Calculated properties

Calculations on disilver carbonate (C2/m) (pressure: 2.5 GPa) with DFT-PBE yield a V/N of 13.0 Å^3/atom. Experiment gives Ag2CO3 (P21/m) at ambient pressure a volume of 12.57 Å³/atom (diffraction).
Calculations on theta-Al2O3 (C2/m) (+1% uniaxial strain along [001]) with DFT-PBE yield a V/N of 9.7 Å^3/atom. Experiment gives unstrained Al2O3 (C2/m) a volume of 9.37 Å³/atom (diffraction).
Calculations on rock-salt rubidium hydride (biaxial ε∥ = -3%, (001) plane) with MACE-MPA-0 (machine-learned potential) yield a V/N of 25.7 Å^3/atom. In experiments on unstrained RbH (Fm-3m), the volume is 27.50 Å³/atom (diffraction).
Calculations on GeSi9C4 (Cm) with DFT-PBEsol yield a V/N of 14.0 Å^3/atom.
With DFT-PBEsol, we obtain for zinc-blende indium monophosphide a V/N of 25.4 Å^3/atom. As measured, InP (F-43m) has a volume of 25.03 Å³/atom (diffraction).
With r²SCAN+D4, we obtain for AgIn (P4/mmm) a V/N of 20.1 Å^3/atom.
With rev-vdW-DF2, we obtain for WCrSb2Cl2 (P-6m2) a V/N of 22.3 Å^3/atom.
Calculations on rutile HfO2 (P42/mnm) (at 6 GPa) with MACE-MPA-0+D3(BJ) (machine-learned potential) yield a V/N of 12.2 Å^3/atom. In experiments on HfO2 (P21/c) at ambient pressure, the volume is 11.53 Å³/atom (diffraction).
With DFT-PBEsol, we obtain for Ti3TaSi8 (Cm) (+2.4% uniaxial strain along [010]) a V/N of 14.2 Å^3/atom.
Calculations on PbTaCSn (R3m) with r²SCAN+rVV10 yield a V/N of 21.3 Å^3/atom.
With MACE-MPA-0 (machine-learned potential), we obtain for monostrontium ruthenate (I4/mcm) a V/N of 12.5 Å^3/atom. Measurements on SrRuO3 (Pnma) find a volume of 12.08 Å³/atom (diffraction).
Calculations on KMnSb (P4/nmm) with DFT-PBEsol yield a V/N of 27.3 Å^3/atom. In the lab, it shows a volume of 29.00 Å³/atom (diffraction).
With DFT (LDA), we obtain for scandium orthotantalate (P2_1) (biaxial ε∥ = +4.5%, (100) plane) a V/N of 11.1 Å^3/atom.
Calculations on zinc monosulfide (P3m1) with DFT-PBEsol yield a V/N of 19.2 Å^3/atom. In experiments on ZnS (8-layer polytype, P63mc), the volume is 19.71 Å³/atom (diffraction).
Calculations on Fe7PtPd6 (P4/mmm) with DFT-PBEsol yield a V/N of 13.3 Å^3/atom.
With SevenNet-0 (machine-learned potential), we obtain for AuCuSn8 (C222) (+0.8% uniaxial strain along [010]) a V/N of 25.5 Å^3/atom.
Calculations on ZrTiV2N4 (P2/m) with DFT-PBE (remark: doubtful) yield a V/N of 9.8 Å^3/atom.
With DFT-PBE, we obtain for Ti3TaO8 (P2/m) a V/N of 11.1 Å^3/atom.
Calculations on AlBNAs (Pmm2) with DFT-PBEsol yield a V/N of 12.2 Å^3/atom.
With CHGNet 0.3.0+D3(BJ) (machine-learned potential), we obtain for NaFeO2 (C2/m) (-2% biaxial strain in the (001) plane) (remark: doubtful) a V/N of 10.3 Å^3/atom. Measurements on unstrained NaFeO2 (Pna21) find a volume of 13.60 Å³/atom (diffraction).
With MS2, we obtain for Cs2AlGaS4 (C2) a V/N of 31.5 Å^3/atom.
With PET-OMat-S (machine-learned potential), we obtain for Na2LiNi3O6 (P-1) a V/N of 9.7 Å^3/atom.
With PET-OMat-S+D3(BJ) (machine-learned potential), we obtain for magnesium diselenite (C2/c) (-2.4% [001] uniaxial strain) a V/N of 13.3 Å^3/atom.
Calculations on TiNi2Au (Fm-3m) with DFT-PBEsol yield a V/N of 13.1 Å^3/atom.
Calculations on Rb2LiFeF6 (P-3m1) with AM05 yield a V/N of 15.9 Å^3/atom. Experiment gives Rb2LiFeF6 (R-3m) a volume of 14.37 Å³/atom (diffraction).
Calculations on Zr4Cu4HgGe (Cmmm) with SevenNet-0 (machine-learned potential) yield a V/N of 17.3 Å^3/atom.
With rVV10, we obtain for WSnS4 (P-6m2) a V/N of 20.8 Å^3/atom.
Calculations on Fe5Ni3 (C222) (biaxial ε∥ = +1%, (001) plane) with SevenNet-0 (machine-learned potential) yield a V/N of 11.5 Å^3/atom.
With SevenNet-0 (machine-learned potential), we obtain for Mg3FeSi2O8 (Pmc2_1) (+1.5% [010] uniaxial strain) a V/N of 11.0 Å^3/atom.
With PET-OMAD-S (machine-learned potential), we obtain for MgCd2S3 (Pmn2_1) a V/N of 24.0 Å^3/atom.
Calculations on rutile titanium(IV) oxide with LDA+U yield a V/N of 10.5 Å^3/atom. In the lab, TiO2 (P42/mnm) shows a volume of 10.41 Å³/atom (diffraction).
With PET-MAD-S 1.6+D3(BJ) (machine-learned potential), we obtain for Ag2InGaS4 (I-4) a V/N of 22.6 Å^3/atom.